Calculated properties

formula & space group & case & functional & remark & result & measured \\
\hline
Al$_3$V$_3$N$_8$ (aluminum vanadium nitride) & #174 & - & AM05 & doubtful & DOS within ~0.4 eV of E$_F$ 0.164 states/eV per atom & - \\
WNb$_3$O$_8$ (tungsten niobium oxide) & #47 & - & PBE & - & DOS within ~0.4 eV of E$_F$ 0.477 states/eV per atom & - \\
CuAlSb$_4$O$_{12}$ & #10 & - & PBEsol & doubtful & DOS within ~0.4 eV of E$_F$ 0.117 states/eV per atom; spin polarisation in the vicinity of the Fermi level -33.12 % & - \\
TaMoSn2S8 & Pmm2 & +1% biaxial strain in the (010) plane, other dimensions held & r2SCAN & - & DOS within ~0.4 eV of E$_F$ 0.330 states/eV per atom & - \\
Hf$_2$WMo$_3$N$_6$ (hafnium tungsten molybdenum nitride) & #156 & +1.6% uniaxial strain along [0001] & PBEsol & - & DOS within ~0.4 eV of E$_F$ 0.391 states/eV per atom; strain energy 5.191 meV/atom; σ (uniaxial, tension positive) 10.08 GPa & - \\
intermetallic Ti$_2$GaAl & #25 & - & WC & - & DOS within ~0.4 eV of E$_F$ 0.770 states/eV per atom & - \\
Ti3Nb3Al2C4 & P-3m1 & - & MS2 & - & DOS within ~0.4 eV of E$_F$ 0.304 states/eV per atom & - \\
Zn$_6$B$_2$C$_3$O$_3$ & #25 & at 3 GPa & LDA & - & DOS within ~0.4 eV of E$_F$ 0.189 states/eV per atom & - \\
intermetallic Ru$_5$Rh & #164 & +2.4% biaxial strain in the (0001) plane & AM05 & - & DOS within ~0.4 eV of E$_F$ 0.925 states/eV per atom; strain energy 31.95 meV/atom; mean in-plane stress σ$_∥$ (positive = tensile) 14.73 GPa & - \\
iron(II) oxide & #119 & at 4.5 GPa & MS2 & - & DOS within ~0.4 eV of E$_F$ 0.477 states/eV per atom; largest local spin magnetic moment μ$_{spin}$ 2.824 μ_B & FeO (Fm-3m): ordered moment = 4.03 μB (for Fe, for the composition Fe₀.₉₉O, at 8 K, by neutron diffraction, on a powder) \\
Cd4CuGaO6 & P2/m & at 6 GPa & WC & - & DOS within ~0.4 eV of E$_F$ 0.170 states/eV per atom & - \\
Cd$_6$B$_2$C$_3$O$_3$ & #25 & - & LDA & - & DOS within ~0.4 eV of E$_F$ 0.185 states/eV per atom & - \\